Calculations on SiSe2 (Ibam) with PBE+D3(BJ) yield an a of 5.856 Å, a cell length b of 9.466 Å, a c of 5.838 Å, a ρ of 3.818 g/cm^3, a mean nearest-neighbor separation of 2.297 Å and an average nearest-neighbor distance around Se (CN = 2) of 2.297 Å. When it is measured, a = 5.76, b = 6.03, c = 9.76 Å (diffraction, on the paper's own axes) and the density is 3.65 g/cm³. With GW (G0W0 from PBEsol), we obtain for tetragonal Al4AsBi2Sb (P-4m2) (superlattice, 1/1 stacking) (remark: doubtful: the k-mesh, or the interpolation on it, may be too coarse) a computed energy gap of 0.9 eV. Calculations on SnGeSeS (Pm) (1 + 1 superlattice) with PBE yield a ρ of 5.156 g/cm^3, a mean nearest-neighbor separation of 2.677 Å, an a of 7.023 Å, a cell length b of 4.033 Å, a c of 7.258 Å and a conventional unit cell angle β of 108.6 degrees. With GFN1-xTB (tight binding), we obtain for trigonal MoS3SeW (P3m1) (superlattice, 2/2 stacking) an atomic volume of 18 A^3/atom.